Simulation summary

formula & symmetry & system & method & remark & result & experimental value \\
\hline
SnGeSSe & Pm & - & rev-vdW-DF2 & - & unit-cell parameter a 4.429 angstrom; lattice constant b 3.939 angstrom; unit-cell edge length c 11.04 angstrom; ρ 5.214 g/cc; mean nearest-neighbor separation 2.601 angstrom; β angle of the conventional unit cell 90.34 deg & - \\
MgNi2O3 & No. 65 & - & PET-OMat-S (machine-learned potential) & - & lowest zone-center optical phonon frequency (negative if imaginary) -249.6 cm⁻¹ & - \\
Sc5Ta4S & No. 139 & - & r²SCAN & - & ρ 7.761 g/cc; mean nearest-neighbor separation 2.720 angstrom; unit-cell parameter a 3.533 angstrom; unit-cell edge length c 33.63 angstrom; average nearest-neighbor distance at the 6-coordinate Ta site 2.861 angstrom & - \\
CrPt4Ni3 & No. 139 & -2.4% uniaxial strain along [001] & PBEsol & - & avg. transverse strain εT 0.854 % & - \\
ScC3O6H3 & No. 160 & - & LDA & doubtful & directionally averaged hole effective mass (harmonic mean) 1.470 mₑ & - \\
Ba2IrRhBi2F2 & No. 115 & - & PBEsol & - & mean atomic volume 23 A^3/atom & - \\
PtCuAl3 & No. 44 & - & M11-L & - & density of states within about 0.2 eV of the Fermi energy 0.218 states/eV per atom & - \\
Hg3Mg5S7Se & No. 156 & -2% biaxial strain in the (0001) plane & LDA & - & calculated minimum vertical band gap 0.566 eV & - \\
Cs2AgCuTe2 & No. 187 & - & PBEsol & without LO-TO splitting & highest phonon wavenumber at q = 0 (without LO–TO splitting) 171 cm⁻¹ & - \\
Pb4H6Cl10Si4 & P-1 & -1.2% uniaxial strain along [100] & HSE06+D3(BJ) & - & calculated bandgap 3.0 eV & - \\
CoRh2Se4 & C2/m & - & BEEF-vdW & - & density of states within about 0.2 eV of the Fermi energy 0.656 states/eV per atom; spin polarization ratio near the Fermi energy -17.64 %; highest spin moment of any atom 0.684 μ_B & - \\
SiP2O7 (silicon pyrophosphate) & No. 176 & - & PBEsol & - & mean atomic volume 12 A^3/atom & SiP2O7 (P21/c): volume 11.01 Å³/atom (diffraction) \\
Ba2CoKN & No. 123 & - & PBEsol & - & formation enthalpy 0.1 eV/atom & - \\
Tl2TeCl4I2 & No. 87 & - & sX-LDA & - & mean atomic volume 31 A^3/atom & - \\
RbBrF & I4/mmm & - & SevenNet-l3i5 (machine-learned potential) & - & Hill-averaged shear modulus GH 7.24 GPa; E_Hill 19.19 GPa; second-order elastic constant C11 28.16 GPa; second-order elastic constant C12 9.53 GPa; second-order elastic constant C13 11.39 GPa; second-order elastic constant C33 48.83 GPa & - \\
Pd2AgCu2In & No. 187 & at 16 GPa & HSE12s & - & density of states within about 0.2 eV of the Fermi energy 0.239 states/eV per atom & - \\
W2RuPt & No. 123 & on the lattice of W2RuNi & r²SCAN & - & second-order elastic constant C33 716.8 GPa; second-order elastic constant C44 285.6 GPa; Voigt-Reuss-Hill Poisson ratio ν_VRH 0.287; speed of sound (longitudinal, polycrystalline) 6.168 km/s; polycrystalline shear wave velocity 3.372 km/s; θD^el 465.0 K & - \\
Mo (molybdenum) & No. 227 & - & r²SCAN & - & density of states within about 0.2 eV of the Fermi energy 1.361 states/eV per atom & - \\
InAu2Sb & No. 11 & - & HSE06 & doubtful: it includes the strain energy of another functional's geometry & formation enthalpy -0.1 eV/atom & - \\
CrAu4Mg3 & No. 139 & - & BEEF-vdW & not the ground state & mean atomic volume 18 A^3/atom & - \\
UPt2In & No. 139 & - & HSE06 & - & magnetization M 0.0 μ_B/atom & - \\
NiCrF5 & No. 15 & - & vdW-DF-C09 & - & highest spin moment of any atom 2.712 μ_B & - \\
CoRuCu16 & No. 12 & - & r²SCAN & - & magnetization M 0.1 μ_B/atom & - \\
La3Cu3Bi4 & No. 220 & - & LDA & - & calculated minimum vertical band gap 0.376 eV & - \\